Relaxed structures from a DFT study of Si (Fd-3m) with Ti on 0.781% of the Si sites (3.9×10²⁰ cm⁻³); periodic array of neutral dopants, at the undoped r2SCAN lattice

They can include metastable forms, forms that only their symmetry keeps from distorting, and reference structures, such as a clean host or a free molecule. Many lattices were held, and may come from another functional.

A doped cell (127 Si and 1 Ti atoms), relaxed in r2SCAN on the undoped crystal's lattice:
128
Lattice="0 10.8887 10.8887 10.8887 0 10.8887 10.8887 10.8887 0" pbc="T T T"
Si 0.659 0.676 0.702
Si 3.407 3.424 0.702
Si 6.125 6.127 0.681
Si 8.845 8.847 0.681
Si 3.403 0.681 3.405
Si 0.681 3.402 3.403
Si 6.125 3.403 3.405
Si 3.404 6.125 3.403
Si 8.847 6.125 3.403
Si 6.125 8.847 3.401
Si 11.569 8.847 3.405
Si 8.847 11.567 3.403
Si 4.763 4.764 4.763
Si 7.486 7.486 4.764
Si 10.208 10.209 4.763
Si 12.93 12.93 4.765
Si 6.125 0.681 6.125
Si 3.403 3.403 6.125
Si 8.845 3.403 6.125
Si 0.681 6.125 6.126
Si 6.125 6.123 6.125
Si 11.569 6.127 6.125
Si 3.407 8.826 6.104
Si 8.849 8.847 6.125
Si 14.291 8.847 6.125
Si 6.146 11.565 6.104
Si 11.569 11.569 6.125
Si 8.847 14.291 6.126
Si 7.486 4.764 7.486
Si 4.764 7.482 7.486
Si 10.208 7.485 7.486
Si 7.49 10.208 7.486
Si 12.93 10.208 7.486
Si 10.209 12.93 7.486
Si 15.653 12.93 7.486
Si 12.93 15.651 7.486
Si 8.845 0.681 8.847
Si 6.125 3.403 8.847
Si 11.548 3.424 8.842
Si 3.403 6.122 8.847
Si 8.847 6.125 8.845
Si 14.291 6.127 8.847
Si 6.146 8.826 8.842
Si 11.569 8.847 8.847
Si 17.014 8.847 8.847
Ti 3.403 11.569 8.847
Si 8.849 11.569 8.847
Si 14.291 11.569 8.847
Si 11.569 14.292 8.847
Si 8.847 17.014 8.849
Si 0.659 8.826 8.852
Si 6.146 14.313 8.852
Si 10.197 4.775 10.207
Si 7.497 7.475 10.207
Si 12.93 7.487 10.208
Si 10.209 10.208 10.208
Si 15.653 10.208 10.208
Si 7.49 12.93 10.208
Si 12.93 12.93 10.208
Si 18.374 12.93 10.208
Si 10.208 15.653 10.208
Si 15.653 15.651 10.208
Si 12.93 18.37 10.208
Si 4.845 10.127 10.29
Si 8.847 3.402 11.568
Si 6.124 6.125 11.568
Si 11.57 6.125 11.568
Si 3.398 8.826 11.59
Si 8.847 8.848 11.568
Si 14.292 8.847 11.569
Si 6.146 11.574 11.59
Si 11.569 11.57 11.569
Si 17.014 11.569 11.569
Si 8.849 14.292 11.57
Si 14.291 14.292 11.569
Si 11.569 17.012 11.57
Si 12.932 4.775 12.941
Si 10.208 7.486 12.93
Si 15.652 7.485 12.931
Si 7.497 10.209 12.941
Si 12.93 10.208 12.929
Si 18.375 10.209 12.931
Si 4.764 12.93 12.935
Si 10.208 12.93 12.931
Si 15.653 12.93 12.929
Si 21.086 12.929 12.941
Si 7.486 15.652 12.93
Si 12.931 15.653 12.931
Si 18.375 15.653 12.93
Si 10.208 18.375 12.93
Si 15.651 18.364 12.941
Si 12.93 21.097 12.935
Si 8.847 6.125 14.291
Si 6.124 8.848 14.292
Si 11.57 8.848 14.291
Si 8.847 11.571 14.291
Si 14.291 11.569 14.289
Si 11.569 14.292 14.289
Si 17.013 14.291 14.291
Si 14.29 17.014 14.291
Si 12.932 7.475 15.641
Si 10.197 10.209 15.641
Si 15.652 10.208 15.648
Si 12.93 12.93 15.648
Si 18.386 12.929 15.641
Si 15.651 15.664 15.641
Si 7.486 12.93 15.652
Si 10.208 15.652 15.653
Si 21.097 15.653 15.652
Si 12.931 18.374 15.652
Si 18.375 18.375 15.652
Si 15.653 21.097 15.654
Si 8.847 8.848 17.014
Si 11.548 11.574 16.992
Si 14.287 14.313 16.992
Si 17.013 17.014 17.014
Si 12.849 10.127 18.293
Si 15.734 13.012 18.293
Si 10.204 12.93 18.375
Si 12.93 15.657 18.375
Si 18.386 15.664 18.376
Si 15.653 18.376 18.375
Si 21.086 18.364 18.376
Si 18.374 21.097 18.375
Si 15.652 15.657 21.097
Si 18.375 18.374 21.096
Si 21.092 21.097 21.097
Si 12.849 13.012 21.178
